formula	symmetry	case	theory	remark	result	experiment
fluorite-type BaCl₂	-	-	PBEsol	-	unit-cell parameter a 7.240 Å; crystallographic density Dx 3.644 g/cm^3; mean nearest-neighbour distance 3.135 Å; shortest Cl–neighbor distance in the first coordination shell 3.135 Å; maximum distance from Cl to its first-shell neighbors 3.135 Å	a = 7.6 Å (cubic high-temperature, above 920 C); BaCl2 (Pnma): density 3.9 g/cm³ (given as relative density)
C54 TiSi₂	-	-1% isotropic strain within the (001) plane	PBE	-	unit-cell parameter a 4.758 Å; lattice parameter b 8.185 Å; c-axis lattice parameter 8.578 Å; crystallographic density Dx 4.137 g/cm^3; mean nearest-neighbour distance 2.538 Å; shortest Si–neighbor distance in the first coordination shell 2.530 Å	TiSi2 (Fddd): a = 4.8, b = 8.27, c = 8.55 Å (quoted from Rosenkranz and Frommeyer, on the paper's own axes); unstrained TiSi2 (Fddd): density 4.07 g/cm³
ZrSiO₄	Cmmm	-	PBEsol	-	unit-cell parameter a 6.373 Å; lattice parameter b 6.551 Å; c-axis lattice parameter 2.958 Å; crystallographic density Dx 4.929 g/cm^3; mean nearest-neighbour distance 1.857 Å; shortest Si–neighbor distance in the first coordination shell 1.776 Å	ZrSiO4 (phase not stated): density 4.7 g/cm³
TaPb₂ScS₆	Fm3̄m	-	PBE	-	unit-cell parameter a 9.807 Å; crystallographic density Dx 5.863 g/cm^3; mean nearest-neighbour distance 2.631 Å	-
Ga2AlN3	P3m1	at 12 GPa	PBEsol	-	unit-cell parameter a 3.102 Å; c-axis lattice parameter 15.08 Å; crystallographic density Dx 5.511 g/cm^3; mean nearest-neighbour distance 1.885 Å; shortest Al–neighbor distance in the first coordination shell 1.862 Å; maximum distance from Al to its first-shell neighbors 1.879 Å	-
arsenopyrite FeAsS	-	-	PBEsol	-	unit-cell parameter a 5.672 Å; lattice parameter b 5.605 Å; c-axis lattice parameter 5.696 Å; crystallographic density Dx 6.449 g/cm^3; mean nearest-neighbour distance 2.231 Å; β angle of the conventional unit cell 112.2 degrees	a = 5.761, b = 5.684, c = 5.767 Å (single crystal, 298 K, single-crystal X-ray diffraction, on the paper's own axes), density 6.1 g/cm³ (arsenopyrite)
TiZrO₄	P4̄m2	-	PBE	-	unit-cell parameter a 3.514 Å; c-axis lattice parameter 5.280 Å; crystallographic density Dx 5.174 g/cm^3; mean nearest-neighbour distance 1.989 Å	TiZrO4 (orthorhombic, Pbcn): density 5.15 g/cm³ (theoretical density from unit cell)
CuSr₂Cl₄I₂	I4/mmm	under 3 GPa	r2SCAN	doubtful	unit-cell parameter a 7.212 Å; c-axis lattice parameter 10.06 Å; crystallographic density Dx 4.025 g/cm^3; shortest Cl–neighbor distance in the first coordination shell 2.210 Å; maximum distance from Cl to its first-shell neighbors 2.210 Å; ΔV/V0 -12.11 %	-
NiMn₃F₈	P4̄2m	-	PBEsol	-	unit-cell parameter a 5.140 Å; c-axis lattice parameter 5.194 Å; crystallographic density Dx 4.543 g/cm^3; mean nearest-neighbour distance 2.032 Å	-
Zn₄Co₃MgO₈	P3m1	-	PBE+U	-	unit-cell parameter a 6.569 Å; c-axis lattice parameter 5.275 Å	-
Sn₈Cu₃Au₅	C2/m	-1.5% isotropic strain within the (001) plane	r2SCAN	-	unit-cell parameter a 12.81 Å; lattice parameter b 4.229 Å; c-axis lattice parameter 13.18 Å; crystallographic density Dx 10.50 g/cm^3; mean nearest-neighbour distance 2.681 Å; shortest Cu–neighbor distance in the first coordination shell 2.592 Å	-
1T-TaS₂	-	ε_[11̄00] = +1%, uniaxial	PBE+D3(BJ)	-	unit-cell parameter a 3.351 Å; c-axis lattice parameter 5.773 Å; crystallographic density Dx 7.289 g/cm^3; mean nearest-neighbour distance 2.467 Å; shortest Ta–neighbor distance in the first coordination shell 2.467 Å; maximum distance from Ta to its first-shell neighbors 2.471 Å	unstrained TaS2 (1T, P-3m1): a = 3.369, c = 5.894 Å (X-ray powder diffraction); unstrained TaS2 (1s, P-3m1): density 7.1 g/cm³ (pycnometry)
siderite (FeCO3)	R-3c	-	PBEsol	-	unit-cell parameter a 4.675 Å; c-axis lattice parameter 14.89 Å; crystallographic density Dx 4.096 g/cm^3; mean nearest-neighbour distance 1.457 Å; shortest Fe–neighbor distance in the first coordination shell 2.110 Å; maximum distance from Fe to its first-shell neighbors 2.110 Å	a = 4.689, c = 15.373 Å (siderite, calcite type), density 3.94 g/cm³ (siderite)
Co₂RuSi₆	P3̄m1	-	PBEsol	-	unit-cell parameter a 3.775 Å; c-axis lattice parameter 9.647 Å; crystallographic density Dx 5.405 g/cm^3; mean nearest-neighbour distance 2.288 Å; shortest Ru–neighbor distance in the first coordination shell 2.424 Å; maximum distance from Ru to its first-shell neighbors 2.517 Å	-
AlCo₂Ti	P4/mmm	ε_[001] = -1.6%, uniaxial	PBEsol	-	unit-cell parameter a 2.945 Å; c-axis lattice parameter 5.519 Å; crystallographic density Dx 6.687 g/cm^3; mean nearest-neighbour distance 2.497 Å; shortest Ti–neighbor distance in the first coordination shell 2.496 Å; maximum distance from Ti to its first-shell neighbors 2.945 Å	-
VZrTe₈	P422	ε_[110] = +0.5%, uniaxial	PBEsol	-	unit-cell parameter a 6.446 Å; c-axis lattice parameter 6.881 Å; crystallographic density Dx 6.755 g/cm^3; mean nearest-neighbour distance 2.828 Å; shortest Te–neighbor distance in the first coordination shell 2.816 Å; maximum distance from Te to its first-shell neighbors 2.936 Å	-
ScPO4	I-4	-	PBEsol	-	unit-cell parameter a 5.687 Å; c-axis lattice parameter 8.049 Å; crystallographic density Dx 1.785 g/cm^3; mean nearest-neighbour distance 1.605 Å	ScPO4 (tetragonal, I41/amd): density 3.7 g/cm³
MnFePtNi5	Immm	+2% uniaxial strain along [001]	PBEsol	-	unit-cell parameter a 5.030 Å; lattice parameter b 5.030 Å; c-axis lattice parameter 7.282 Å; crystallographic density Dx 10.80 g/cm^3; mean nearest-neighbour distance 2.515 Å; shortest Ni–neighbor distance in the first coordination shell 2.515 Å	-
Sn₂ZrAg₂Sr	R3m	-	PBEsol	-	unit-cell parameter a 4.632 Å; c-axis lattice parameter 24.10 Å; crystallographic density Dx 7.032 g/cm^3; mean nearest-neighbour distance 2.795 Å; shortest Sr–neighbor distance in the first coordination shell 2.979 Å; maximum distance from Sr to its first-shell neighbors 3.492 Å	-
TiSi	Cmmm	-4.5% isotropic strain within the (001) plane	PBEsol	-	unit-cell parameter a 3.458 Å; lattice parameter b 3.927 Å; c-axis lattice parameter 3.945 Å; crystallographic density Dx 4.708 g/cm^3; mean nearest-neighbour distance 2.616 Å; shortest Ti–neighbor distance in the first coordination shell 2.616 Å	unstrained TiSi (orthorhombic, Pnma): density 4.24 g/cm³
SnMgO₃	R3m	-	rev-vdW-DF2	-	unit-cell parameter a 3.268 Å; c-axis lattice parameter 22.64 Å; crystallographic density Dx 4.545 g/cm^3; mean nearest-neighbour distance 2.032 Å; shortest O–neighbor distance in the first coordination shell 1.887 Å; maximum distance from O to its first-shell neighbors 2.136 Å	-
NiFeP₄	P4/mmm	-	PBE	-	unit-cell parameter a 3.862 Å; c-axis lattice parameter 5.410 Å	-
CoI₂	P3̄m1	under 1 GPa	rev-vdW-DF2	-	unit-cell parameter a 3.832 Å; c-axis lattice parameter 6.075 Å; crystallographic density Dx 6.722 g/cm^3; mean nearest-neighbour distance 2.641 Å; shortest Co–neighbor distance in the first coordination shell 2.641 Å; maximum distance from Co to its first-shell neighbors 2.641 Å	CoI2 (CdI2 type, P-3m1) at ambient pressure: a = 3.96, c = 6.65 Å; CoI2 (hexagonal, P-3m1) at ambient pressure: density 5.6 g/cm³ (298 K)
FeNdSi	P4/nmm	-3% isotropic strain within the (001) plane	PBE	-	unit-cell parameter a 3.946 Å; c-axis lattice parameter 7.090 Å; crystallographic density Dx 6.864 g/cm^3; mean nearest-neighbour distance 2.524 Å; shortest Nd–neighbor distance in the first coordination shell 2.981 Å; maximum distance from Nd to its first-shell neighbors 3.409 Å	unstrained FeNdSi (PbFCl type, P4/nmm): a = 4.057, c = 6.893 Å
CoEuGe	Pnma	-	PBE+U	-	unit-cell parameter a 7.427 Å; lattice parameter b 4.472 Å; c-axis lattice parameter 6.864 Å	-
MoZrCN	P3m1	ε_[0001] = -1.5%, uniaxial	r2SCAN	-	unit-cell parameter a 3.127 Å; c-axis lattice parameter 5.546 Å; crystallographic density Dx 7.540 g/cm^3; mean nearest-neighbour distance 2.228 Å; shortest C–neighbor distance in the first coordination shell 2.176 Å; maximum distance from C to its first-shell neighbors 2.371 Å	-
InCuO₂	P4mm	under 12 GPa	PBE	-	unit-cell parameter a 3.909 Å; c-axis lattice parameter 2.956 Å; crystallographic density Dx 7.734 g/cm^3; mean nearest-neighbour distance 2.078 Å; shortest Cu–neighbor distance in the first coordination shell 1.955 Å; maximum distance from Cu to its first-shell neighbors 1.955 Å	-
Si₄C₃Ge	P6₃mc	ε_[0001] = -4.5%, uniaxial	PBEsol	-	unit-cell parameter a 6.605 Å; c-axis lattice parameter 5.147 Å; crystallographic density Dx 3.775 g/cm^3; mean nearest-neighbour distance 1.938 Å; shortest Si–neighbor distance in the first coordination shell 1.876 Å; maximum distance from Si to its first-shell neighbors 2.009 Å	-
CuAu-I ordered InGaAs2	P-4m2	+1.5% biaxial strain in the (001) plane	PBE	-	unit-cell parameter a 4.277 Å; c-axis lattice parameter 5.910 Å; crystallographic density Dx 5.135 g/cm^3; mean nearest-neighbour distance 2.569 Å; shortest Ga–neighbor distance in the first coordination shell 2.537 Å; maximum distance from Ga to its first-shell neighbors 2.537 Å	-
WMo	Cmmm	-	PBE	-	unit-cell parameter a 3.173 Å; lattice parameter b 4.490 Å; c-axis lattice parameter 4.482 Å; crystallographic density Dx 14.55 g/cm^3; mean nearest-neighbour distance 2.746 Å; shortest Mo–neighbor distance in the first coordination shell 2.746 Å	-
Zn₇CoFe₂O₁₀	P1	-	PBE+U	-	unit-cell parameter a 3.299 Å; lattice parameter b 3.300 Å; c-axis lattice parameter 26.61 Å	-
HfSc₆MgO₁₂	C2	-0.5% isotropic strain within the (001) plane	PBE	-	unit-cell parameter a 11.65 Å; lattice parameter b 9.117 Å; c-axis lattice parameter 5.824 Å; crystallographic density Dx 3.900 g/cm^3; mean nearest-neighbour distance 1.992 Å; shortest Mg–neighbor distance in the first coordination shell 2.130 Å	-